First-principles data

[HSE06] Hg2 Mg3 Se1 Te4 in R3m, -2% biaxial strain in the (0001) plane: a-axis lattice constant = 4.449 Å, lattice parameter c = 56.20 Å, ρ = 5.500 g/cm3, mean nearest-neighbour (NN) spacing = 2.737 Å, minimum distance from Mg to its nearest neighbors = 2.650 Å, maximum first-shell bond length around magnesium = 2.805 Å
[r2SCAN] Be2Ge2P3As in C2: a-axis lattice constant = 11.74 Å, lattice constant b = 5.235 Å, lattice parameter c = 5.241 Å, ρ = 3.814 g/cm3, mean nearest-neighbour (NN) spacing = 2.221 Å, lattice parameter β (conventional cell) = 116.5 degrees
[r2SCAN] Al1 K1 O2 in Pbca, -1.6% biaxial strain in the (001) plane: a-axis lattice constant = 5.332 Å, lattice constant b = 10.71 Å, lattice parameter c = 15.69 Å, ρ = 2.908 g/cm3, mean nearest-neighbour (NN) spacing = 1.994 Å, minimum distance from O to its nearest neighbors = 1.752 Å [expt.: Al1 K1 O2 (Pbca): a = 5.439, b = 10.924, c = 15.456 Å (300 K, diffraction, on the paper's own axes)]
[r2SCAN+D3(BJ)] C5H4N2O3S2 in P-1, -3.6% biaxial strain in the (001) plane: a-axis lattice constant = 5.566 Å, lattice constant b = 7.085 Å, lattice parameter c = 9.357 Å, ρ = 2.006 g/cm3, mean nearest-neighbour (NN) spacing = 1.232 Å, minimum distance from S to its nearest neighbors = 1.735 Å [expt.: C5H4N2O3S2 (P-1): a = 5.833, b = 7.459, c = 9.197 Å (293 K, X-ray diffraction, on the paper's own axes)]
[PBEsol] Sr in Im3̄m: a-axis lattice constant = 4.677 Å, ρ = 2.844 g/cm3, mean nearest-neighbour (NN) spacing = 4.050 Å [expt.: a = 4.84 Å (BCC, above 557 C), density 2.52 g/cm³ (γ, bcc, high-temperature phase, actual measurement temperature unclear)]
[r2SCAN] Mg1 Pb1 Se1 Te1 in P2/m: a-axis lattice constant = 7.381 Å, lattice constant b = 4.267 Å, lattice parameter c = 7.492 Å, ρ = 6.524 g/cm3, mean nearest-neighbour (NN) spacing = 2.962 Å, lattice parameter β (conventional cell) = 109.1 degrees
[r2SCAN] Ba1 Cu2 P2 in P4/nmm, +1.5% biaxial strain in the (001) plane: a-axis lattice constant = 4.364 Å, lattice parameter c = 9.740 Å, ρ = 5.844 g/cm3, mean nearest-neighbour (NN) spacing = 2.620 Å, minimum distance from Cu to its nearest neighbors = 2.425 Å, maximum first-shell bond length around copper = 2.597 Å
[HSE06+D3] gamma-InSe, -2% uniaxial strain along [1-100]: a-axis lattice constant = 3.975 Å, lattice parameter c = 25.80 Å, ρ = 5.398 g/cm3, mean nearest-neighbour (NN) spacing = 2.626 Å, minimum distance from Se to its nearest neighbors = 2.626 Å, maximum first-shell bond length around selenium = 2.637 Å [expt.: unstrained InSe (gamma polytype, rhombohedral, R3m): a = 4.002, c = 24.961 Å (X-ray diffraction); unstrained InSe (rhombohedral, R3m): density 5.59 g/cm³]
[r2SCAN] Ti3Te4 in R-3: a-axis lattice constant = 10.77 Å, lattice parameter c = 12.03 Å, ρ = 5.391 g/cm3, mean nearest-neighbour (NN) spacing = 2.712 Å, minimum distance from Te to its nearest neighbors = 2.707 Å, maximum first-shell bond length around tellurium = 2.888 Å
[r2SCAN] Al5 Ta1 Ti4 in P4/mmm, -0.8% biaxial strain in the (001) plane: a-axis lattice constant = 2.790 Å, lattice parameter c = 20.58 Å, ρ = 5.258 g/cm3, mean nearest-neighbour (NN) spacing = 2.790 Å, minimum distance from Ta to its nearest neighbors = 2.790 Å, maximum first-shell bond length around tantalum = 2.883 Å
[r2SCAN] Al7 Ti3 in C2/m, -3.6% biaxial strain in the (001) plane: a-axis lattice constant = 13.96 Å, lattice constant b = 3.755 Å, lattice parameter c = 5.743 Å, ρ = 3.713 g/cm3, mean nearest-neighbour (NN) spacing = 2.659 Å, minimum distance from Ti to its nearest neighbors = 2.644 Å
[r2SCAN] Au1 Pt9 Sn2 in P4/mmm, +3% biaxial strain in the (001) plane: a-axis lattice constant = 4.122 Å, lattice parameter c = 11.56 Å, ρ = 18.52 g/cm3, mean nearest-neighbour (NN) spacing = 2.792 Å, minimum distance from Sn to its nearest neighbors = 2.767 Å, maximum first-shell bond length around tin = 2.916 Å
[r2SCAN] Ga2 Mg3 Pd4 in P3̄m1, -1.2% biaxial strain in the (0001) plane: a-axis lattice constant = 4.324 Å, lattice parameter c = 8.446 Å, ρ = 7.749 g/cm3, mean nearest-neighbour (NN) spacing = 2.643 Å, minimum distance from Mg to its nearest neighbors = 2.640 Å, maximum first-shell bond length around magnesium = 3.270 Å
[r2SCAN+D3(BJ)] LiH₄PCO₃ in P2₁/c, +1.2% uniaxial strain along [010]: a-axis lattice constant = 9.140 Å, lattice constant b = 4.616 Å, lattice parameter c = 9.211 Å, ρ = 1.755 g/cm3, mean nearest-neighbour (NN) spacing = 1.279 Å, minimum distance from H to its nearest neighbors = 0.997 Å [expt.: LiH4PCO3 (P21/c): a = 9.267, b = 4.604, c = 9.384 Å (single crystal, 85 K, single-crystal X-ray diffraction, on the paper's own axes)]
[PBEsol] Cu2 Sc1 Si2 in I4/mmm, at 16 GPa: a-axis lattice constant = 3.633 Å, lattice parameter c = 9.813 Å, ρ = 5.852 g/cm3, mean nearest-neighbour (NN) spacing = 2.344 Å, Sc-site bond length averaged over the 16 nearest neighbours = 2.923 Å
[PBEsol] Co3 Mo1 Pt3 Ti1 in P4̄m2: a-axis lattice constant = 3.737 Å, lattice parameter c = 7.585 Å, ρ = 14.20 g/cm3, mean nearest-neighbour (NN) spacing = 2.615 Å, minimum distance from Pt to its nearest neighbors = 2.601 Å, maximum first-shell bond length around platinum = 2.725 Å
[PBEsol] Sr5Ca in P4/mmm: a-axis lattice constant = 4.642 Å, lattice parameter c = 13.72 Å, ρ = 2.686 g/cm3, mean nearest-neighbour (NN) spacing = 3.981 Å
[r2SCAN+rVV10] Si6C5Sn in P3m1, at 1.5 GPa: a-axis lattice constant = 2.928 Å, lattice parameter c = 20.14 Å, ρ = 3.856 g/cm3, mean nearest-neighbour (NN) spacing = 1.912 Å, minimum distance from Sn to its nearest neighbors = 2.689 Å, maximum first-shell bond length around tin = 2.928 Å
[r2SCAN] HfNbO4 in I-4m2: a-axis lattice constant = 3.969 Å, lattice parameter c = 10.31 Å, ρ = 6.859 g/cm3, mean nearest-neighbour (NN) spacing = 2.041 Å
[r2SCAN] As1 Nb3 P3 Ta1 in Cm, -3% biaxial strain in the (001) plane: a-axis lattice constant = 11.63 Å, lattice constant b = 3.253 Å, lattice parameter c = 6.913 Å, ρ = 8.287 g/cm3, mean nearest-neighbour (NN) spacing = 2.507 Å, minimum distance from Ta to its nearest neighbors = 2.492 Å
[r2SCAN] Cd1 O1 Zn1 Zr4 in P1̄: a-axis lattice constant = 5.987 Å, lattice constant b = 6.730 Å, lattice parameter c = 6.993 Å, ρ = 7.166 g/cm3, mean nearest-neighbour (NN) spacing = 2.378 Å
[r2SCAN+rVV10] C₄H₁₀Cl₂N₁₀Zn in C2/c, at 8 GPa: a-axis lattice constant = 11.99 Å, lattice constant b = 8.694 Å, lattice parameter c = 10.13 Å, ρ = 2.429 g/cm3, mean nearest-neighbour (NN) spacing = 1.240 Å, minimum distance from Zn to its nearest neighbors = 1.957 Å [expt.: C4H10Cl2N10Zn (C2/c): a = 13.358, b = 9.694, c = 10.999 Å (single crystal, 120 K, single-crystal X-ray diffraction, on the paper's own axes)]
[r2SCAN] Sc2Ru4GaIn in P4/mmm: a-axis lattice constant = 4.461 Å, lattice parameter c = 6.305 Å, ρ = 8.985 g/cm3, mean nearest-neighbour (NN) spacing = 2.705 Å
[r2SCAN] Au3 Ni1 in I4/mmm: a-axis lattice constant = 4.009 Å, lattice parameter c = 7.878 Å, ρ = 17.04 g/cm3, mean nearest-neighbour (NN) spacing = 2.810 Å